Calculated properties

## Cs2HgClBr3 (100) surface (Immm, orthorhombic), thickness t = 5.4 Å
LDA results
calculated smallest valence-to-conduction band gap at the same k-point: 2.420 eV

## LiO2Cl (P42/ncm, tetragonal)
GW (G0W0 from PBEsol) results
calculated smallest valence-to-conduction band gap at the same k-point: 5.867 eV

## ordered Cd0.5Zn0.5Se (11-20) surface (R3m, rhombohedral), thickness t = 4.1 Å
HSE06 results
calculated smallest valence-to-conduction band gap at the same k-point: 3.035 eV
lab value: bulk Cd0.5Zn0.5Se (alloy, F-43m): band gap = 2.1 eV (experimental value quoted from Adachi's 2009 compilation)

## CdHg4SSe4 (Imm2), (010) surface, 6.5 Å film
HSE06 results
calculated smallest valence-to-conduction band gap at the same k-point: 1.357 eV

## ordered Ba0.5Ca1.5Ge (110) surface (Pmc21, orthorhombic), thickness t = 8.6 Å
HSE12+SOC results
calculated smallest valence-to-conduction band gap at the same k-point: 0.602 eV

## Ge5Si (001) surface (C2/m, monoclinic), H-passivated thin film, t = 10.2 Å
HSEsol results
calculated smallest valence-to-conduction band gap at the same k-point: 2.090 eV

## YHBrI (R3m, rhombohedral)
LDA+SOC results
calculated smallest valence-to-conduction band gap at the same k-point: 2.922 eV

## K2SrZn2S4 (010) surface (C2/m, monoclinic), thickness t = 8.0 Å
HSE06 results
calculated smallest valence-to-conduction band gap at the same k-point: 2.346 eV

## Sb2SSe2 (R-3m, rhombohedral), nanosheet, 1 ML
HSE06+D3 results
calculated smallest valence-to-conduction band gap at the same k-point: 1.198 eV
lab value: Sb2SSe2 (alloy, Pnma): band gap = 1.25 eV (nanostructure, optical absorption)

## ordered Ga0.8Al0.2As (100) surface (Imm2, orthorhombic), thickness t = 4.0 Å
HSE06@PBE results
calculated smallest valence-to-conduction band gap at the same k-point: 2.350 eV
lab value: Ga0.8Al0.2As (alloy, F-43m): band gap = 1.76 eV (film, low temperature, -400 mV bias, photocurrent onset)

## Ruddlesden-Popper dibarium stannate (100) surface (I4/mmm, tetragonal), thickness t = 10.4 Å
HSE06 results
calculated smallest valence-to-conduction band gap at the same k-point: 3.662 eV

## ordered Rb0.8K0.2F (001) surface (I4/m, tetragonal), thickness t = 11.1 Å
HISS results
calculated smallest valence-to-conduction band gap at the same k-point: 7.587 eV

## Cs2HOCl (P21/m, monoclinic)
WC results
calculated smallest valence-to-conduction band gap at the same k-point: 3.721 eV

## CuBO2 (I-42d, tetragonal)
HSE06 results
calculated smallest valence-to-conduction band gap at the same k-point: 3.086 eV

## MgCu2SiSe3Te (010) surface (Cm, monoclinic), thickness t = 4.1 Å
HISS results
calculated smallest valence-to-conduction band gap at the same k-point: 2.952 eV

## Rb2NaAs (10-10) surface (P63/mmc, hexagonal), thickness t = 9.3 Å
r2SCAN results
remark: doubtful: the gap is so narrow that the bands may be crossed or inverted
calculated smallest valence-to-conduction band gap at the same k-point: 0.170 eV